DFT (r2SCAN) gives Cu2In2S5Zn [Cm] a cell volume per atom of 20.9 Å^3/atom.
hybrid DFT (HSE06) predicts that K2YO6I [Fm-3m] has a theoretical bandgap energy of 4.02 eV.
PET-OMat-S (machine-learned potential) gives AlGa3InP5 [Cm] a Voigt–Reuss–Hill shear modulus of 43.46 GPa, a Hill Young's modulus EH of 108.8 GPa, a highest zone-center phonon frequency of the computed cell of 423.8 cm^-1, a mixing energy relative to Ga4AlP5 and In4AlP5 in the Imm2 structure of 9.849 meV per atom, an isotropic Poisson ratio (VRH) of 0.251 and a Vickers hardness (empirical model) of 6.563 GPa.
hybrid DFT (HSE06) predicts that Ag2InAlSe4 [I-4] has a theoretical bandgap energy of 1.60 eV.
DFT (r2SCAN) gives B2CSe [I-42d] a ΔHf of 0.02 eV/atom.
DFT (r2SCAN) predicts that ordered TiSi0.5Sn0.5 [I-4m2] has a density of 5.967 g/cm3, a nearest-neighbor distance averaged over all atoms of 2.755 Å, an a-axis length of 3.896 Å, a cell parameter along the c axis of 8.892 Å and a ⟨d⟩ from the Si site to its 12 NNs of 2.889 Å.
DFT (r2SCAN) predicts that B3GaTa3 [Imm2] has a theoretical bandgap energy of 0.00 eV.
DFT-PBEsol predicts that GeMg4S2Se3 [Cm] has an isotropic aggregate VP of 5.662 km s⁻¹, a transverse elastic wave velocity in the polycrystal of 3.337 km s⁻¹ and a θD^el of 408.9 K.
hybrid DFT (HSE06) predicts that B20 GeRu [P213] ((111) biaxial strain, ε∥ = +2.25%, ε⊥ = 0) has a theoretical bandgap energy of 0.59 eV. Measurements on unstrained GeRu (B20 cubic, P213) find a band gap of 0.15 eV (ceramic, electrical resistivity).
G0W0+BSE gives tetragonal O3PbTi [P4mm] a binding energy of the lowest Q = 0 exciton of 0.339 eV and a RI at 589 nm (incl. excitons) of 2.424. Measurements on it find a refractive index of 2.75 (tetragonal, at 589 nm).
DFT-PBEsol predicts that As8Pd3Pt [R-3] has a ΔHf of -0.41 eV/atom.
DFT (r2SCAN) predicts that LaNiGe [I41md] (on the lattice of LaIrGe) has a (ρλ)_c of 36.06 10⁻¹⁶ Ω m².
DFT (r2SCAN) predicts that PtMn [P4/mmm] (remark: doubtful: the run may have ended in a false, metastable or unconverged electronic or spin state) has an a-axis length of 2.841 Å and a cell parameter along the c axis of 3.660 Å. Measurements on it find a = 2.726, c = 3.712 Å (diffraction).
HSE12 predicts that ordered Al0.75Ga0.25O [P1] (uniaxial [001] strain of +1.2%) has a theoretical bandgap energy of 3.65 eV.
HISS gives HfIrTaTi3 [R3m] a cell volume per atom of 17.3 Å^3/atom.
hybrid DFT (HSE06) gives BiIn2S6Sb [Pmn21] (+1.5% isotropic strain within the (100) plane) (remark: without LO-TO splitting) a highest-frequency Γ mode without LO–TO splitting of 343 cm^-1.